CrSBr (Pmmn): theory against experiment

Highest zone-center phonon (calculated without LO-TO splitting)
- experiment: 367.5 cm⁻¹ (orthorhombic layered, single crystal, Raman scattering)
- calculated, rVV10: 341.1 cm⁻¹
- calculated, vdW-DF-cx: 366.3 cm⁻¹
- calculated, r2SCAN+rVV10: 362 cm⁻¹
- calculated, rev-vdW-DF2: 353.1 cm⁻¹

Bulk modulus
- experiment: 17.15 GPa (powder)
- experiment: 17.1 GPa (with a fitted pressure derivative of 12.6, at room temperature, by x-ray diffraction under pressure, on a powder)
- calculated, r2SCAN+rVV10: 33 GPa

Net moment
- experiment: 0.9167 μB (saturation moment per atom, orthorhombic layered van der Waals, single crystal, in a saturating field, magnetization)
- calculated, PW91+U: 1 μB/atom
- calculated, SCAN: 1 μB/atom
- calculated, DFT (PBE): 1 μB/atom
- calculated, B3LYP: 1 μB/atom
- calculated, LDA (VWN): 1 μB/atom
- calculated, hybrid DFT (HSE06): 1 μB/atom
- calculated, PBE+rVV10L+U: 1 μB/atom
- calculated, DFT (PBEsol): 1 μB/atom
- calculated, v2-sregTM: 1 μB/atom
- calculated, DFT (r2SCAN): 1 μB/atom
- calculated, HSEsol: 1 μB/atom
- calculated, WC: 1 μB/atom
- calculated, DFT-LDA: 1 μB/atom
- calculated, rSCAN: 1 μB/atom